{"formula": "Ca2BiPO6", "sg": "Cmc2_1, #36", "xc": "r2SCAN+D4", "remark": "doubtful: it includes the strain energy of another functional's geometry", "enthalpy of formation [eV per atom]": -2.79}
{"formula": "MoPt3", "sg": "P4/mmm", "xc": "LDA", "electronic density of states near the Fermi level (within about 0.4 eV) [states/eV per atom]": 0.830}
{"formula": "V11Co (001)", "sg": "Immm, #71", "case": "12.3 Å thick film", "xc": "PBEsol", "electronic density of states near the Fermi level (within about 0.2 eV) [states/eV per atom]": 1.310}
{"formula": "YScIr (10-10)", "sg": "P-62m, #189", "case": "6.1 Å thick film", "xc": "PBEsol", "WF [eV]": 3.13}
{"formula": "Cu3Au-type NbIr3", "case": "Co on the Ir site, doped with 8.33% cobalt", "xc": "HSE06", "electronic density of states near the Fermi level (within about 0.4 eV) [states/eV per atom]": 0.259}
{"formula": "Ca2PtAs2", "sg": "C2/m, #12", "xc": "HSE06", "calculated band gap [eV]": 0.00}
{"formula": "ScCu4P2", "sg": "R-3m", "case": "(11-20) surface, 5.9 Å film", "xc": "HSE06", "calculated band gap [eV]": 0.00}
{"formula": "La4SbS3", "sg": "Pmmm, #47", "xc": "PET-MAD-S 1.6 (machine-learned potential)", "V/N [A^3/atom]": 27.7}
{"formula": "Ta4N5", "sg": "I4/m, #87", "case": "Pb on the Ta site, 1/16 substitution", "xc": "r2SCAN", "electronic density of states near the Fermi level (within about 0.4 eV) [states/eV per atom]": 0.194}
{"formula": "Pd2SnTe3Se3", "sg": "Cm, #8", "case": "neutral Te monovacancy (5-fold site), 27-atom host supercell", "xc": "HISS", "electronic density of states near the Fermi level (within about 0.4 eV) [states/eV per atom]": 0.314}
{"formula": "Ir4Co8NiPt", "sg": "C2, #5", "xc": "r2SCAN", "density [g/cm³]": 14.19, "average nearest-neighbor distance ⟨dNN⟩ [Å]": 2.552, "lattice constant a [Å]": 4.471, "lattice parameter b [Å]": 18.33, "c-axis lattice parameter [Å]": 4.471, "β angle of the conventional unit cell [°]": 107.4}
{"formula": "RbSrCl3", "sg": "Pnma", "xc": "PBEsol", "V/N [A^3/atom]": 32.5}
{"formula": "Sc3CP (110)", "sg": "Cmcm, #63", "case": "6.6 Å thick film", "xc": "HSE03", "WF [eV]": 3.39}
{"formula": "Mg2Cd3Te5", "sg": "Cm", "xc": "r2SCAN50", "calculated largest eigenvalue gap in the neighborhood of the Fermi level [eV]": 4.507, "calculated HOMO-LUMO gap [eV]": 4.507, "measured": "Cd0.6Mg0.4Te (alloy, F-43m): band gap = 2.35 eV (film, 5 K)"}
{"formula": "La2Pt4Ga3Si", "sg": "C222, #21", "case": "neutral Ga monovacancy (5-fold site), 30-atom host supercell", "xc": "r2SCAN+SOC", "electronic density of states near the Fermi level (within about 0.4 eV) [states/eV per atom]": 0.486}
{"formula": "FrZnAs", "sg": "P63/mmc", "case": "neutral Li interstitial, 24-atom cell, from the pure elements", "xc": "PBEsol", "E_f [eV]": 1.22}
{"formula": "RuSn4 (110)", "sg": "Ccce, #68", "case": "11.0 Å thick film", "xc": "HSE06", "WF [eV]": 4.30}
{"formula": "NiCuAl3", "sg": "R3m, #160", "xc": "PBEsol", "elastic constant C33 [GPa]": 285.5, "elastic constant C44 [GPa]": 64.08, "Poisson's ratio (Hill)": 0.294, "isotropic aggregate VP [km s⁻¹]": 6.291, "vt (polycrystal) [km s⁻¹]": 3.396, "Debye temperature ΘD from the average sound velocity [K]": 475.0}
{"formula": "La2YP2", "sg": "P4/mbm", "xc": "PET-OMAD-S (machine-learned potential)", "Hill shear modulus [GPa]": 35.14, "E_Hill [GPa]": 90.68, "elastic constant C11 [GPa]": 115.1, "elastic constant C12 [GPa]": 54.86, "elastic constant C13 [GPa]": 49.38, "elastic constant C33 [GPa]": 111.7}
{"formula": "U4B3C5", "sg": "Pmm2, #25", "xc": "PBEsol", "calculated band gap [eV]": 0.00}
{"formula": "Ti2Ru3IrAl2", "sg": "P4/mmm, #123", "case": "neutral Ti on the Ru site (next to 8 Ti), 32-atom host supercell", "xc": "r2SCAN", "electronic density of states near the Fermi level (within about 0.4 eV) [states/eV per atom]": 0.437}
{"formula": "MgCd3HgTe5 (010)", "sg": "Cm, #8", "case": "9.2 Å thick film", "xc": "HSE06", "ionization potential (IP) [eV]": 5.82}
{"formula": "Y6As3TeS2", "sg": "C2/m, #12", "case": "neutral Y monovacancy (next to 3 As, 1 S and 2 Te), 36-atom host supercell", "xc": "PBEsol", "remark": "doubtful: it relaxed to a cell whose proportions differ from the given one's by over 8%", "electronic density of states near the Fermi level (within about 0.4 eV) [states/eV per atom]": 0.274}
{"formula": "Pt2CuAl3", "sg": "P-4m2, #115", "case": "neutral Al on the Pt site (next to 6 Al and 2 Cu), 24-atom host supercell", "xc": "r2SCAN", "electronic density of states near the Fermi level (within about 0.4 eV) [states/eV per atom]": 0.383}
{"formula": "Sc3Rh2PdGa3 (10-10)", "sg": "P-62m, #189", "case": "12.4 Å thick film", "xc": "HSE06", "WF [eV]": 3.79}
{"formula": "Pt2Ge", "sg": "Pnma, #62", "xc": "PBEsol", "calculated band gap [eV]": 0.00}
{"formula": "TaMnFeSn (110)", "sg": "F-43m, #216", "case": "6.4 Å thick film", "xc": "r2SCAN", "surface energy [J m⁻²]": 1.36}
{"formula": "Mo3S5Te", "case": "I on the S site (site 3 of 5) in a sheet, 1/15 substitution", "xc": "r2SCAN", "lattice constant a [Å]": 3.271, "lattice parameter b [Å]": 16.86, "out-of-plane distance between the outermost atoms [Å]": 4.130, "average bond length at the dopant site (3 nearest neighbors) [Å]": 2.873, "relative change in area per atom [%]": 1.341}
{"formula": "AuAgIn (110)", "sg": "I4mm, #107", "case": "10.1 Å thick film", "xc": "r2SCAN+SOC", "electronic density of states near the Fermi level (within about 0.2 eV) [states/eV per atom]": 0.295}
{"formula": "AuCrTe2 (10-10)", "sg": "R-3m, #166", "case": "4.6 Å thick film", "xc": "PBEsol", "electronic density of states near the Fermi level (within about 0.2 eV) [states/eV per atom]": 0.509, "spin polarisation near the Fermi level [%]": 89.54, "maximum local spin moment [Bohr magnetons]": 3.860}
{"formula": "ScRh4Ga3", "sg": "R-3m, #166", "xc": "PBEsol", "V/N [A^3/atom]": 14.0}
{"formula": "Fe2PtPd (110)", "sg": "P4/mmm, #123", "case": "7.6 Å thick film", "xc": "PBEsol", "average nearest-neighbor distance ⟨dNN⟩ [Å]": 2.581, "film thickness (nucleus to nucleus) [Å]": 5.704, "shortest interatomic distance d_min [Å]": 2.537}